DFT results

Crystal; Symmetry; System; Method; Remark; Volume [Å³/atom]; measured
SnSeTe; C2/m, #12; +1% equibiaxial strain in (100); PBEsol; -; 27.5; -
Y3BiO6; R-3, #148; -; r2SCAN; -; 15.6; -
C6H8N2O2; P21/c; -; LDA; doubtful: it relaxed to a cell whose proportions differ from the given one's by over 8%; 7.8; volume 9.31 Å³/atom (293 K, diffraction)
Hf2ZrS4Te2; P-3m1, #164; -; r2SCAN+rVV10; -; 25.1; -